formula, symmetry, case, method, remark, result, experiment
hexagonal Al2PtTi6, #189, on the lattice of Hf6PtAl2, DFT (PBEsol), -, electronic density of states near the Fermi level (within about 0.2 eV) 1.276 states/eV per atom, -
monoclinic InZnGeAs3, #8, -1.5% biaxial strain in the (001) plane, DFT (r2SCAN), -, electronic density of states near the Fermi level (within about 0.2 eV) 0.011 states/eV per atom; ΔE vs. the undeformed cell 4.104 meV atom⁻¹; mean biaxial stress (tension positive) -1.795 GPa, -
orthorhombic Pd2Nb, #71, at 9 GPa, DFT-LDA, -, electronic density of states near the Fermi level (within about 0.2 eV) 0.596 states/eV per atom; Fermi velocity averaged over the Fermi surface 5.716 10⁵ m/s, -
tetragonal Ni3Pt4Pd, #139, -, r2SCAN+rVV10, -, electronic density of states near the Fermi level (within about 0.2 eV) 0.856 states/eV per atom; spin polarization near the Fermi level -52.84 %; largest single-site spin moment (m_max) 1.025 Bohr magnetons, -
hexagonal MnCo4Fe, #191, -, DFT (PBEsol), -, electronic density of states near the Fermi level (within about 0.2 eV) 1.581 states/eV per atom; spin polarization near the Fermi level -16.20 %; largest single-site spin moment (m_max) 2.536 Bohr magnetons; orbital magnetic moment μ_L of the most magnetic species 0.007 Bohr magnetons, -
cubic La3MgO, #221, +2% uniaxial strain along [001], WC, -, electronic density of states near the Fermi level (within about 0.2 eV) 0.793 states/eV per atom, -
cubic SnTi3C, #221, -, OFR2, -, electronic density of states near the Fermi level (within about 0.2 eV) 1.121 states/eV per atom, -
rhombohedral Ni3CoSi4, #146, "+3% biaxial strain in the (11-20) plane, other dimensions held", DFT (PBEsol), -, electronic density of states near the Fermi level (within about 0.2 eV) 0.347 states/eV per atom; ΔE vs. the undeformed cell 27.28 meV atom⁻¹; mean biaxial stress (tension positive) 12.23 GPa, -
orthorhombic UGe2, #65, +3% biaxial strain in the (100) plane, hybrid DFT (HSE06), -, electronic density of states near the Fermi level (within about 0.2 eV) 0.411 states/eV per atom; spin polarization near the Fermi level 2.15 %; largest single-site spin moment (m_max) 1.800 Bohr magnetons, unstrained UGe2 (Cmmm): ordered moment 1.42 μB (for U)
cubic IrV7, #229, -, PBEsol+SOC, -, electronic density of states near the Fermi level (within about 0.2 eV) 1.212 states/eV per atom, -
trigonal W2MoSe3Te3, #156, at 4 GPa, r2SCAN-L, -, electronic density of states near the Fermi level (within about 0.2 eV) 0.355 states/eV per atom, -
NbRuCoPt, Pmmm, -, DFT (PBEsol), -, electronic density of states near the Fermi level (within about 0.2 eV) 0.695 states/eV per atom; Fermi velocity averaged over the Fermi surface 3.943 10⁵ m/s, -
rhombohedral LuLaP2, #166, -, hybrid DFT (HSE06), -, electronic density of states near the Fermi level (within about 0.2 eV) 0.043 states/eV per atom, -
orthorhombic SnZr3N, #63, -, DFT (r2SCAN), -, electronic density of states near the Fermi level (within about 0.2 eV) 0.437 states/eV per atom; Voigt–Reuss–Hill shear modulus 71.70 GPa; polycrystalline Young's modulus (Hill) 184.5 GPa; Poisson's ratio ν_H in the Hill approximation 0.287; longitudinal acoustic velocity (polycrystalline average) 5.712 km/s; transverse elastic wave velocity in the polycrystal 3.124 km/s, -
monoclinic Cr2Mo2C3, #12, -, hybrid DFT (HSE06), -, electronic density of states near the Fermi level (within about 0.2 eV) 0.439 states/eV per atom, -
orthorhombic ordered In0.75Ga0.25Sn, #65, -, DFT (r2SCAN), "doubtful: the k-mesh, or the interpolation on it, may be too coarse", electronic density of states near the Fermi level (within about 0.2 eV) 0.473 states/eV per atom, -
tetragonal In2Zr6N, #123, +0.5% uniaxial strain along [110], WC, -, electronic density of states near the Fermi level (within about 0.2 eV) 1.019 states/eV per atom, -
tetragonal Al3Cr4Hf, #123, -, rVV10, -, electronic density of states near the Fermi level (within about 0.2 eV) 0.633 states/eV per atom; spin polarization near the Fermi level -24.98 %; Voigt–Reuss–Hill shear modulus 84.03 GPa; polycrystalline Young's modulus (Hill) 207.7 GPa; elastic modulus C11 210.7 GPa; elastic modulus C12 94.81 GPa, -
tetragonal ScLaCd6, #123, "+1.6% biaxial strain in the (001) plane, other dimensions held", DFT (PBEsol), -, electronic density of states near the Fermi level (within about 0.2 eV) 0.414 states/eV per atom; ΔE vs. the undeformed cell 4.057 meV atom⁻¹; mean biaxial stress (tension positive) 2.073 GPa, -
orthorhombic PdMo5, #65, -, optPBE-vdW, -, electronic density of states near the Fermi level (within about 0.2 eV) 0.955 states/eV per atom, -
tetragonal Pb2In4RhLa2, #139, on the lattice of La2RhIn4Ge2, r2SCAN+rVV10, -, electronic density of states near the Fermi level (within about 0.2 eV) 0.339 states/eV per atom, -
tetragonal InFe2Hf, #123, on the lattice of TiFe2In, r2SCAN+SOC, -, electronic density of states near the Fermi level (within about 0.2 eV) 0.473 states/eV per atom; largest single-site spin moment (m_max) 0.999 Bohr magnetons; highest atom-resolved orbital moment m_L in absolute value 0.020 Bohr magnetons, -
tetragonal AgPt6Sc, #123, "+1.6% biaxial strain in the (001) plane, other dimensions held", DFT (PBEsol), -, electronic density of states near the Fermi level (within about 0.2 eV) 0.975 states/eV per atom; ΔE vs. the undeformed cell 11.84 meV atom⁻¹; mean biaxial stress (tension positive) 7.327 GPa, -
Sb6TeSe3, Pm, +3.6% biaxial strain in the (100) plane, DFT (PBEsol), -, electronic density of states near the Fermi level (within about 0.2 eV) 0.379 states/eV per atom; ΔE vs. the undeformed cell 16.33 meV atom⁻¹; mean biaxial stress (tension positive) 2.440 GPa, -
Ca2Cr2N3, C2/m, -, DFT (PBEsol), -, electronic density of states near the Fermi level (within about 0.2 eV) 0.569 states/eV per atom, -
tetragonal TaFeBa2O6, #123, -, TPSS, not the ground state, electronic density of states near the Fermi level (within about 0.2 eV) 0.230 states/eV per atom; spin polarization near the Fermi level -55.23 %; largest single-site spin moment (m_max) 3.583 Bohr magnetons, -
rhombohedral In2ZnAg, #166, "+2.4% biaxial strain in the (0001) plane, other dimensions held", DFT (r2SCAN), -, electronic density of states near the Fermi level (within about 0.2 eV) 0.327 states/eV per atom; ΔE vs. the undeformed cell 8.084 meV atom⁻¹; mean biaxial stress (tension positive) 2.400 GPa, -
Mo5Ni2, C2/m, -, hybrid DFT (HSE06), -, electronic density of states near the Fermi level (within about 0.2 eV) 0.535 states/eV per atom, -
orthorhombic AlZr3N, #63, "+1.6% biaxial strain in the (010) plane, other dimensions held", DFT (PBEsol), -, electronic density of states near the Fermi level (within about 0.2 eV) 0.603 states/eV per atom; ΔE vs. the undeformed cell 9.021 meV atom⁻¹; mean biaxial stress (tension positive) 5.268 GPa, -
tetragonal Fe2C, #140, at 12 GPa, DFT (r2SCAN), -, electronic density of states near the Fermi level (within about 0.2 eV) 0.614 states/eV per atom; spin polarization near the Fermi level -20.54 %; largest single-site spin moment (m_max) 2.271 Bohr magnetons, -
tetragonal ordered LaPd2Ga0.5Al1.5, #115, -, AM05, doubtful, electronic density of states near the Fermi level (within about 0.2 eV) 0.751 states/eV per atom, -
MoWIr2Co4, Amm2, -, DFT (PBEsol), -, electronic density of states near the Fermi level (within about 0.2 eV) 0.795 states/eV per atom; spin polarization near the Fermi level 5.39 %; largest single-site spin moment (m_max) 0.480 Bohr magnetons, -